Computed values

| crystal | symmetry | case | functional | remark | top zone-centre optical mode [1/cm] | measured |
|---|---|---|---|---|---|---|
| Cr4Ru | I4/m | -2% biaxial strain in the (001) plane | PBEsol | without LO-TO splitting | 331 | - |
| Ti₄S₇Te | #160 | - | PBEsol | without LO-TO splitting | 372 | - |
| Y6BiO12 | R-3 | -2.4% uniaxial strain along [0001] | r²SCAN | without LO-TO splitting | 649 | - |
| 1T-PdSe2 | P-3m1 | at 10 GPa | rev-vdW-DF2 | without LO-TO splitting | 241 | PdSe2 (orthorhombic puckered pentagonal layered, Pbca) at ambient pressure: highest zone-centre phonon = 271.5 cm⁻¹ (300 K, Raman) |
| ZrMoTe4 | Pmmn | - | rVV10 | without LO-TO splitting | 227 | - |
| Ta₄Mo | #166 | - | r²SCAN | without LO-TO splitting | 210 | - |
| 1T-PtS₂ | - | -3% equibiaxial strain in (10-10) | LDA | without LO-TO splitting | 355 | PtS2 (P-3m1): highest zone-centre phonon = 343 cm⁻¹ (film, Raman) |
| wurtzite CdSe | #186 | -2% equibiaxial strain in (10-10) | LDA | without LO-TO splitting | 200 | - |
| TaNi | #129 | - | PET-OMat-S (machine-learned potential) | without LO-TO splitting | 233 | - |
| OsGa₂ | #139 | - | r²SCAN | without LO-TO splitting | 271 | - |
| Ga₂Al₂P₃As | #156 | - | r²SCAN | without LO-TO splitting | 451 | - |
| Sr2NiCuAs2 | P-6m2 | - | PBEsol | without LO-TO splitting | 234 | - |
| Ag₂Au | #139 | +3% equibiaxial strain in (001) | EAM (force field) | without LO-TO splitting | 151 | - |
| Li₂HgGeS₂Te₂ | #42 | - | r²SCAN | without LO-TO splitting | 397 | - |
| Mg₄AuTl | #97 | - | HSE06 | without LO-TO splitting | 250 | - |
| CsCl-type RhIn | #221 | - | r²SCAN | without LO-TO splitting | 175 | - |